We ran DFT (r2SCAN) on Al₂Ni₆Zr₃ (R3̄m) and found that its E_f is -0.51 eV atom⁻¹.
We ran DFT (r2SCAN) on W2Ni2B2H (Amm2) (no spin) and found that its mass density is 13.05 g/cm^3, its cohesive energy is 5.89 eV atom⁻¹ and its N(E_F) is 0.424 per eV per atom.
When the (010) face of Au₈Ba₃Pt₇ (Cmmm) is calculated with DFT (r2SCAN), the specific surface energy is 1.13 J/m².
When SbSi₂Ta₄Ti (I4/mcm) is calculated with DFT (r2SCAN), the bulk modulus is 201 GPa.
When the (110) face of BGe₇HfIn₇O₂₈ (P1) is calculated with DFT (r2SCAN), the specific surface energy is 1.11 J/m².
When BaMg₂N₂ (P3̄m1) is calculated with a fit to the RPA's screening (on r2SCAN's bands), the range-separation parameter of the model dielectric function is 1.29 Å⁻¹.
When the (100) face of Ir₂La₃Zn (Pnma) is calculated with DFT (r2SCAN) (remark: on (100), O next to La, H to Ir and La), the r2SCAN H₂O* dissociation barrier is 0.07 eV and the transition-state energy E_TS for dissociative adsorption of H₂O (r²SCAN) is -0.58 eV.
We ran DFT (r2SCAN) on Ni₃O₈ (R3̄) and found that its total magnetic moment per atom is 0.11 μB/atom.
When interstitial H in Nb6SbTe (Pm-3) is calculated with DFT (r2SCAN), the ΔM_tot of the cell on adding one H atom is 0.00 μB.
When AlHf₃LiNiPt₂Sn₂ (Imm2) is calculated with DFT (PBEsol), the rigidity modulus is 76 GPa and the tensile modulus is 195 GPa.
When HfO₇V₂ (R3̄m) is calculated with DFT (r2SCAN), the V/N is 19.6 Å³/atom. Measurements on HfO7V2 (Pa-3) find a volume of 16.77 Å³/atom (diffraction).
When Al₃Cr₄MnO₁₂ (P1̄) is calculated with r2SCAN+U, the mass density is 4.77 g/cm^3 and the E_compound − E_competing phases is 35 meV/atom.
When F₇GaPd (P1̄) is calculated with rev-vdW-DF2, the total magnetic moment per atom is 0.00 μB/atom.
When the (100) face of Pd₅Tl₃ (Cmcm) is calculated with DFT (r2SCAN), the work function φ is 4.41 eV.
We ran DFT (r2SCAN) on CeNa₂O₃ (C2/c) and found that its calculated band gap is 2.64 eV.
We ran DFT (r2SCAN) on the (310) face of Cr₂Si (I4/mcm) and found that its specific surface energy is 2.14 J/m².
We ran DFT (r2SCAN) on the (110) face of ORe₂Ti₃V (Fd3̄m) and found that its specific surface energy is 2.59 J/m².
When ordered Mg₀.₇₅Cd₀.₂₅B₄ (Pm) is calculated with r2SCAN+rVV10, the total magnetic moment per atom is 0.00 μB/atom.
We ran r2SCAN+rVV10 on Ni₂SbSn (Pmma) and found that its mass density is 8.85 g/cm^3, its E_compound − E_competing phases is 9 meV/atom, its cohesive energy is 4.29 eV atom⁻¹ and its N(E_F) is 0.51 per eV per atom.
We ran r2SCAN+rVV10 on Cu₂S₂SeSn (Cmc2₁) and found that its mass density is 5.19 g/cm^3, its E_compound − E_competing phases is 34 meV/atom, its cohesive energy is 3.80 eV atom⁻¹ and its N(E_F) is 0.00 per eV per atom.
When the (010) face of ordered MgSe₀.₅S₀.₅ (Pmmn) is calculated with DFT (r2SCAN), the ionization potential (IP) is 5.90 eV.
When the (001) surface of Li4Ca3Si2N6 (C2/m) is calculated with r2SCAN+rVV10, the specific surface energy is 1.31 J/m².
We ran DFT (r2SCAN) on the (101) face of BaCaGe₂Ni₃ (Pmma) (no spin) and found that its specific surface energy is 0.97 J/m².
We ran DFT (r2SCAN) on Ni₇Zr₂ (Fmmm) and found that its total magnetic moment per atom is 0.00 μB/atom.